Computed values

At the r2SCAN level, zinc blende cadmium selenide [F-43m, No. 216] (+1.5% [111] uniaxial strain) shows a lattice parameter along the a axis of 6.150 angstrom, a D_calc of 5.466 g/cm³, a nearest-neighbor distance averaged over all atoms of 2.661 angstrom, a shortest center-to-vertex distance in the Cd coordination polyhedron of 2.661 angstrom, a distance from cadmium to the furthest atom in its first coordination sphere of 2.669 angstrom and an average strain perpendicular to the loading direction of -0.463 %. As measured, unstrained CdSe (zinc blende, F-43m) has a density of 5.66 g/cm³. As measured, unstrained CdSe (zincblende, F-43m) has a = 6.08 Å (300 K). According to r2SCAN, KBiSe₂ [R3m, No. 160] (P = 4.5 GPa) has a lattice parameter along the a axis of 4.120 angstrom, a c-axis length of 22.74 angstrom, a D_calc of 6.051 g/cm³, a nearest-neighbor distance averaged over all atoms of 2.973 angstrom, a shortest center-to-vertex distance in the Se coordination polyhedron of 2.909 angstrom and a distance from selenium to the furthest atom in its first coordination sphere of 3.202 angstrom. According to r2SCAN, CsKSb₂SSe₃ [P1, No. 1] has a lattice parameter along the a axis of 6.927 angstrom, a lattice constant b of 6.969 angstrom, a c-axis length of 7.150 angstrom, a D_calc of 3.843 g/cm³, a nearest-neighbor distance averaged over all atoms of 2.749 angstrom and a shortest center-to-vertex distance in the Cs coordination polyhedron of 3.498 angstrom. At the r2SCAN level, Ti4MoWC4 [Pm] (-1.5% biaxial strain in the (001) plane) shows a lattice parameter along the a axis of 5.182 angstrom, a lattice constant b of 2.992 angstrom, a c-axis length of 7.531 angstrom, a D_calc of 7.588 g/cm³, a nearest-neighbor distance averaged over all atoms of 2.100 angstrom and a shortest center-to-vertex distance in the Ti coordination polyhedron of 2.078 angstrom. According to r2SCAN, Ti₂V₂W₃ [R-3m, No. 166] has a lattice parameter along the a axis of 4.431 angstrom, a c-axis length of 18.81 angstrom, a D_calc of 11.67 g/cm³ and a nearest-neighbor distance averaged over all atoms of 2.629 angstrom. According to r2SCAN, In₃AlAs₂Sb₂ [P3m1, No. 156] (-1% [0001] uniaxial strain) has a lattice parameter along the a axis of 4.399 angstrom, a c-axis length of 14.37 angstrom, a D_calc of 5.272 g/cm³, a nearest-neighbor distance averaged over all atoms of 2.642 angstrom, a shortest center-to-vertex distance in the Sb coordination polyhedron of 2.758 angstrom and a distance from antimony to the furthest atom in its first coordination sphere of 2.819 angstrom. At the r2SCAN level, TiCoNiZn [F222, No. 22] shows a lattice parameter along the a axis of 5.494 angstrom, a lattice constant b of 5.493 angstrom, a c-axis length of 6.386 angstrom, a D_calc of 7.956 g/cm³, a nearest-neighbor distance averaged over all atoms of 2.514 angstrom and a mean Co–neighbor distance (12 nearest neighbors) of 2.592 angstrom. At the r2SCAN level, SnSi₂ [I4₁/amd, No. 141] ((110) plane strained biaxially by -0.8%) shows a lattice parameter along the a axis of 4.097 angstrom, a c-axis length of 17.41 angstrom, a D_calc of 3.975 g/cm³, a nearest-neighbor distance averaged over all atoms of 2.458 angstrom, a shortest center-to-vertex distance in the Si coordination polyhedron of 2.403 angstrom and a distance from silicon to the furthest atom in its first coordination sphere of 2.568 angstrom. According to r2SCAN, CsLiZnTe₂ [I-4m2, No. 119] has a lattice parameter along the a axis of 4.487 angstrom, a c-axis length of 15.72 angstrom, a D_calc of 4.830 g/cm³ and a nearest-neighbor distance averaged over all atoms of 2.979 angstrom. At the r2SCAN level, ZrRhNiCu [Pmmm] (+1.5% uniaxial strain along [001]) shows a lattice parameter along the a axis of 3.590 angstrom, a lattice constant b of 3.882 angstrom, a c-axis length of 4.045 angstrom, a D_calc of 9.318 g/cm³, a nearest-neighbor distance averaged over all atoms of 2.644 angstrom and a shortest center-to-vertex distance in the Rh coordination polyhedron of 2.644 angstrom. According to r2SCAN, RuIr₃ [Pmmm, No. 47] has a lattice parameter along the a axis of 2.705 angstrom, a lattice constant b of 3.830 angstrom, a c-axis length of 5.412 angstrom, a D_calc of 20.07 g/cm³ and a nearest-neighbor distance averaged over all atoms of 2.689 angstrom. According to r2SCAN, BaMgSbH [P3m1, No. 156] has a lattice parameter along the a axis of 4.760 angstrom, a c-axis length of 5.261 angstrom, a D_calc of 4.575 g/cm³, a nearest-neighbor distance averaged over all atoms of 2.347 angstrom and a mean Sb–neighbor distance (3 nearest neighbors) of 2.798 angstrom. At the r2SCAN level, pyrite-type GeN2 [Pa-3] (at 15 GPa) shows a lattice parameter along the a axis of 4.603 angstrom, a D_calc of 6.855 g/cm³, a nearest-neighbor distance averaged over all atoms of 1.619 angstrom, a shortest center-to-vertex distance in the Ge coordination polyhedron of 1.975 angstrom, a distance from germanium to the furthest atom in its first coordination sphere of 1.975 angstrom and a volume strain ε_V of -4.753 %. When GeN2 (Pa-3) at ambient pressure is measured, a = 4.67 Å. According to HSE06, Pb3CdSnS5 [R3m] has a lattice parameter along the a axis of 4.124 angstrom, a c-axis length of 50.53 angstrom, a D_calc of 6.782 g/cm³, a nearest-neighbor distance averaged over all atoms of 2.890 angstrom, a shortest center-to-vertex distance in the Sn coordination polyhedron of 2.896 angstrom and a distance from tin to the furthest atom in its first coordination sphere of 2.910 angstrom. At the HSE06 level, BeCu₂SiSe₄ [I-42m, No. 121] shows a lattice parameter along the a axis of 5.303 angstrom, a c-axis length of 11.32 angstrom, a D_calc of 5.008 g/cm³, a nearest-neighbor distance averaged over all atoms of 2.314 angstrom and a mean Cu–neighbor distance (4 nearest neighbors) of 2.409 angstrom. At the r2SCAN level, Mg3NSb [Pm-3m] shows a lattice parameter along the a axis of 4.339 angstrom, a D_calc of 4.241 g/cm³, a nearest-neighbor distance averaged over all atoms of 2.349 angstrom and a mean Mg–neighbor distance (2 nearest neighbors) of 2.170 angstrom. At the HSE06 level, strontium hexafluorogermanate (SrGeF₆) [R-3m, No. 166] shows a lattice parameter along the a axis of 7.170 angstrom, a c-axis length of 6.862 angstrom, a D_calc of 4.472 g/cm³ and a nearest-neighbor distance averaged over all atoms of 1.911 angstrom. According to r2SCAN, Sc2MnAuC [P4/mmm] (at 4 GPa) (remark: not the ground state) has a lattice parameter along the a axis of 4.488 angstrom, a c-axis length of 3.885 angstrom, a D_calc of 7.509 g/cm³ and a nearest-neighbor distance averaged over all atoms of 2.268 angstrom. According to r²SCAN+rVV10, CaPb2Br6 [C2/m] has a lattice parameter along the a axis of 17.48 angstrom, a lattice constant b of 4.350 angstrom, a c-axis length of 7.878 angstrom, a D_calc of 5.179 g/cm³, a nearest-neighbor distance averaged over all atoms of 2.921 angstrom and a lattice angle β of the conventional cell of 90.06 deg. According to r2SCAN, CsAcF₄ [P4/mmm, No. 123] (+1% [001] uniaxial strain) has a lattice parameter along the a axis of 4.245 angstrom, a c-axis length of 7.068 angstrom, a D_calc of 5.683 g/cm³, a nearest-neighbor distance averaged over all atoms of 2.613 angstrom, a shortest center-to-vertex distance in the F coordination polyhedron of 2.530 angstrom and a distance from fluorine to the furthest atom in its first coordination sphere of 3.026 angstrom. According to r²SCAN+rVV10, Ge3Te4 [R-3m] has a lattice parameter along the a axis of 3.999 angstrom, a c-axis length of 41.44 angstrom, a D_calc of 6.321 g/cm³ and a nearest-neighbor distance averaged over all atoms of 2.820 angstrom. At the r2SCAN level, CaCdAsH [P6₃mc, No. 186] shows a lattice parameter along the a axis of 4.349 angstrom, a c-axis length of 9.881 angstrom, a D_calc of 4.688 g/cm³, a nearest-neighbor distance averaged over all atoms of 2.229 angstrom, a shortest center-to-vertex distance in the H coordination polyhedron of 1.848 angstrom and a distance from hydrogen to the furthest atom in its first coordination sphere of 1.848 angstrom. According to r2SCAN, CdHg₄SSeTe₃ [Cm, No. 8] has a lattice parameter along the a axis of 23.36 angstrom, a lattice constant b of 4.495 angstrom, a c-axis length of 6.334 angstrom, a D_calc of 7.306 g/cm³, a nearest-neighbor distance averaged over all atoms of 2.701 angstrom and a lattice angle β of the conventional cell of 105.7 deg. According to r2SCAN, Ca6MgCd3Ga2 [I4mm] has a lattice parameter along the a axis of 5.319 angstrom, a c-axis length of 22.91 angstrom, a D_calc of 3.799 g/cm³, a nearest-neighbor distance averaged over all atoms of 3.234 angstrom and a mean Ga–neighbor distance (8 nearest neighbors) of 3.181 angstrom. At the r2SCAN level, Mg₃Pt₂Au [P4/mmm, No. 123] ((110) plane strained biaxially by +1.5%) shows a lattice parameter along the a axis of 3.027 angstrom, a c-axis length of 10.71 angstrom, a D_calc of 11.17 g/cm³, a nearest-neighbor distance averaged over all atoms of 2.734 angstrom, a shortest center-to-vertex distance in the Pt coordination polyhedron of 2.704 angstrom and a distance from platinum to the furthest atom in its first coordination sphere of 3.027 angstrom. According to r2SCAN, WFeIrRh [I-4m2, No. 119] has a lattice parameter along the a axis of 3.869 angstrom, a c-axis length of 7.440 angstrom, a D_calc of 15.95 g/cm³ and a nearest-neighbor distance averaged over all atoms of 2.684 angstrom. At the r²SCAN+D3(BJ) level, InSbS₃ [C2/m, No. 12] ((100) plane strained biaxially by -0.5%) shows a lattice parameter along the a axis of 19.00 angstrom, a lattice constant b of 3.964 angstrom, a c-axis length of 6.431 angstrom, a D_calc of 4.570 g/cm³, a nearest-neighbor distance averaged over all atoms of 2.527 angstrom and a shortest center-to-vertex distance in the In coordination polyhedron of 2.534 angstrom. According to r2SCAN, InAl₂P₂Sb [I-4m2, No. 119] has a lattice parameter along the a axis of 4.129 angstrom, a c-axis length of 17.58 angstrom, a D_calc of 3.905 g/cm³ and a nearest-neighbor distance averaged over all atoms of 2.477 angstrom. At the PBEsol level, Co₆ZnGaSn₄ [P6/mmm, No. 191] shows a lattice parameter along the a axis of 5.089 angstrom, a c-axis length of 8.417 angstrom, a D_calc of 8.476 g/cm³ and a nearest-neighbor distance averaged over all atoms of 2.551 angstrom. At the r2SCAN level, CdHgZnS₃ [Pmm2, No. 25] shows a lattice parameter along the a axis of 4.022 angstrom, a lattice constant b of 12.15 angstrom, a c-axis length of 5.759 angstrom, a D_calc of 5.600 g/cm³ and a nearest-neighbor distance averaged over all atoms of 2.408 angstrom. At the r2SCAN level, Zr₃Cu₄Ge₂ [P-62m, No. 189] shows a lattice parameter along the a axis of 6.405 angstrom, a c-axis length of 4.006 angstrom, a D_calc of 7.853 g/cm³ and a nearest-neighbor distance averaged over all atoms of 2.538 angstrom. At the r2SCAN level, MgSc₂In [Cmcm, No. 63] shows a lattice parameter along the a axis of 6.753 angstrom, a lattice constant b of 10.42 angstrom, a c-axis length of 5.095 angstrom, a D_calc of 4.242 g/cm³ and a nearest-neighbor distance averaged over all atoms of 3.055 angstrom.